Volume: theory against experiment

C6H4ClN3O5 (P21/c). Calculations give 11.08 Å³/atom with r²SCAN+rVV10. In the lab it is 12.00 Å³/atom (293 K, diffraction).

In2CuO4 (I4/mmm). Calculations give 11.47 Å³/atom with PBEsol, 11.89 Å³/atom with MACE-MPA-0 (machine-learned potential) and 11.94 Å³/atom with PET-OMat-S (machine-learned potential). Measurements give 13.51 Å³/atom (diffraction).

KCuO2 (Cmcm). Calculations give 18.34 Å³/atom with PBE, 17.27 Å³/atom with r2SCAN and 17.57 Å³/atom with HSE06. In the lab it is 17.33 Å³/atom (diffraction) and 17.39 Å³/atom (diffraction).

L12 Pt3Zn (Pm-3m). Calculations give 14.2 Å³/atom with LDA, 14.72 Å³/atom with HSE06 and 14.54 Å³/atom with PBEsol. Experiment gives 14.75 Å³/atom (diffraction).

ErAg2In (Fm-3m). Calculations give 21 Å³/atom with PET-OMat-S (machine-learned potential), 20.47 Å³/atom with PBEsol and 20.51 Å³/atom with r2SCAN. In the lab it is 20.37 Å³/atom (diffraction).

CsYCdSe3 (Cmcm). Calculations give 32.34 Å³/atom with PBE0, 30.56 Å³/atom with PBEsol and 32.39 Å³/atom with HSE06. Experiment gives 30.91 Å³/atom (153 K, diffraction).

RbCr(C2O4)2·2H2O (C2/m). Calculations give 12.25 Å³/atom with r²SCAN+U and 12.24 Å³/atom with r2SCAN. In the lab it is 12.22 Å³/atom (293 K, diffraction).

CaCo(AsO4)(OH) (P212121). Calculations give 11.09 Å³/atom with r²SCAN+U. Experiment gives 11.07 Å³/atom (273 K, diffraction).

C3H3InO6 (P63). Calculations give 11.72 Å³/atom with r²SCAN+rVV10. Experiment gives 12.11 Å³/atom (298 K, diffraction).

CuC8H16S4Br (I4). Calculations give 10.12 Å³/atom with r²SCAN+rVV10. Measurements give 10.49 Å³/atom (150 K, diffraction).

Tl2Mg(SeO4)2·6H2O (P21/c). Calculations give 11.5 Å³/atom with r2SCAN. Experiment gives 11.64 Å³/atom (295 K, diffraction).

K2P2O5F2 (C2/c). Calculations give 14.93 Å³/atom with r²SCAN+rVV10 and 15.62 Å³/atom with r2SCAN. Measurements give 15.64 Å³/atom (diffraction).